formula  space group  system  experiment  method  remark  average volume per atom [Å³ per atom]
C12H12S4  P21/c, No. 14  -  volume 10.66 Å³/atom (296 K, diffraction)  rVV10  doubtful: the cell isn't fully relaxed  10.1
InAl4N2P3  R3m, No. 160  biaxial ε∥ = -1%, (0001) plane  -  DFT-PBEsol  -  16.9
CoWAs2  P63/mmc, No. 194  -  -  DFT (r2SCAN)  -  14.8
C12H8N2Te4  P-1, No. 2  -  -  HSE06+D3(BJ)  -  12.5
Ga3PAsSb  P3m1, No. 156  P3m1-type order, 17% pairs of dissimilar atoms  -  DFT-PBEsol  -  23.7
Mg2Zn2SeTe3  P-4m2, No. 115  -  -  DFT-PBEsol  -  29.0
C12H8N2O4  P-1, No. 2  at 4 gigapascals  C12H8N2O4 (P-1) at ambient pressure: volume 9.78 Å³/atom (298 K, diffraction)  r2SCAN+D3(BJ)  -  7.9
TaNbCo4Mo2  P-4m2, No. 115  -  -  DFT (r2SCAN)  -  13.3
TiAuTl2  P4/mmm, No. 123  -  -  DFT (r2SCAN)  -  20.5
hexaindium heptasulfide (In6S7)  P21/m, No. 11  +1.6% strain applied along the [010] axis  unstrained In6S7 (P21/m): volume 22.86 Å³/atom (diffraction)  DFT-PBEsol  -  22.7
Hf3TiC2Te2  P-3m1  -  -  SevenNet-l3i5 (machine-learned potential)  -  17.3
ordered ScAs0.5Sb0.5  P4/mmm, No. 123  -  -  TM  -  22.5